Computed values

hexagonal ScSiCN (P63mc) by HSE06 hybrid DFT -> calculated band gap 2.74 eV
trirutile-type Bi2MgO6 by HSE06 hybrid DFT -> calculated band gap 1.09 eV; vs lab value: band gap 1.66 eV (trirutile, powder, UV-Vis diffuse reflectance)